Computed values

Within HSEsol, the (110) surface of Y2ScInN4 in Pmm2 (8.4 Å film) is found to have a theoretical band gap of 1.03 eV.
Within vdW-DF2, a (1 0 0)-oriented surface of IrCuS2 in #11 (film 11.8 angstroms in thickness) is found to have a theoretical band gap of 0.74 eV.
Within DFT (PBEsol), a (1 1 0)-oriented surface of wolframite-type scandium orthotantalate in #13 (film 7.3 angstroms in thickness) is found to have a theoretical band gap of 3.50 eV.
rubidium indium selenide in #12 was studied in DFT-LDA, where its theoretical band gap equals 0.81 eV.
Within hybrid DFT (HSE06), Os2WMo3Te8 in #1 is found to have a theoretical band gap of 0.78 eV.
vanadium(IV) oxide in #87 was studied in hybrid DFT (HSE06) (remark: doubtful), where its theoretical band gap equals 1.13 eV. When VO2 (monoclinic) is measured, the band gap is 0.6 eV (semiconducting phase, approximate value).
Within SG4, a sheet of Hf3Ta2S2Se8 in Cm (1 layer) is found to have a theoretical band gap of 0.00 eV.
A (1 0 0)-oriented surface of InAgBaP2 in #12 (film 12.9 angstroms in thickness) was studied in hybrid DFT (HSE06), where its theoretical band gap equals 0.83 eV.
CsLiCu2Br4 in I222 was studied in r2SCAN+D4+SOC, where its theoretical band gap equals 2.64 eV.
Within HSE12, the (100) surface of YTiGe in I4/mmm (8.0 Å film) is found to have a theoretical band gap of 0.00 eV.
A (1 1 0)-oriented surface of Ag2PdF5 in #15 (film 9.6 angstroms in thickness) was studied in hybrid DFT (HSE06), where its theoretical band gap equals 0.49 eV.
Within hybrid DFT (HSE06), the (100) surface of GdFe2B2 in I4/mmm (5.4 Å film) is found to have a theoretical band gap of 0.00 eV.
A (10-10)-oriented surface of CuRbCs4Sb2 in #166 (film 9.1 angstroms in thickness) was studied in DFT (r2SCAN) (remark: doubtful: the gap is so narrow that the bands may be crossed or inverted), where its theoretical band gap equals 0.06 eV.
Within SOGGA, a free-standing 2D crystal of Ga3In3STe5 in #8 (1 layer thick) is found to have a theoretical band gap of 1.17 eV.
A sheet of 2H-WS2 in P63/mmc (4 layers) was studied in DFT-LDA, where its theoretical band gap equals 1.08 eV. Experimentally, WS2 (monolayer, P63/mmc) has an optical gap of 2.01 eV (monolayer, 295 K, photoluminescence).
Within evGW0@r2SCAN, Sn2SiGeO8 in #119 is found to have a theoretical band gap of 4.47 eV.
Within hybrid DFT (HSE06), a (10-10)-oriented surface of Nb6CN2 in #162 (film 9.2 angstroms in thickness) is found to have a theoretical band gap of 0.00 eV.
A (1 1 0)-oriented surface of CuAsO4 in #109 (film 4.5 angstroms in thickness) was studied in hybrid DFT (HSE06), where its theoretical band gap equals 2.27 eV.
The (11-20) surface of BaYPt2P2 in P-3m1 (6.2 Å film) was studied in HSE12s, where its theoretical band gap equals 0.00 eV.
Within r2SCAN+rVV10+SOC, Pt5MoTa2 in #65 is found to have a theoretical band gap of 0.00 eV.
A (10-10) thin film of W6Ta (thickness ≈ 10 Å, indexed as {541} in the underlying cubic cell, Nb substituted for the outermost W) was studied in HISS, where its theoretical band gap equals 0.00 eV.
Within DFT (PBEsol), LaMgNO in #26 is found to have a theoretical band gap of 0.93 eV.
Sn4PtIr in #123 was studied in HSEsol, where its theoretical band gap equals 0.00 eV.
A (1 0 0)-oriented surface of Zn2AgPt2 in #127 (film 11.0 angstroms in thickness) was studied in DFT-LDA, where its theoretical band gap equals 0.00 eV.
MoTi4N4 in #87 was studied in hybrid DFT (HSE06), where its theoretical band gap equals 0.00 eV.
Within vdW-DF-C09, the (100) surface of RbAu2AsS4 in I222 (9.3 Å film) is found to have a theoretical band gap of 1.34 eV.
A (1 1 0)-oriented surface of ZnCuAuRh in #216 (film 6.4 angstroms in thickness) was studied in hybrid DFT (HSE06), where its theoretical band gap equals 0.00 eV.
Within DFT (PBEsol), FeRhAl2 in P4/mmm is found to have a theoretical band gap of 0.00 eV.
Within hybrid DFT (HSE06), the (101) surface of MgV2Ir3 in P4/mmm (8.2 Å film) is found to have a theoretical band gap of 0.00 eV.
A (010) film of Nb3WMo2 (about 8 Å thick ({100} on the underlying tetragonal axes), with Ta for the outermost Mo) was studied in HISS, where its theoretical band gap equals 0.00 eV.
Within rVV10, a sheet of CdI2 in P-3m1 (3 layers) is found to have a theoretical band gap of 2.05 eV. When bulk CdI2 (phase not stated) is measured, the band gap is 3.5 eV.
A (0 1 0)-oriented surface of Ga6Ag5Mg in #12 (film 8.8 angstroms in thickness) was studied in DFT (r2SCAN), where its theoretical band gap equals 0.00 eV.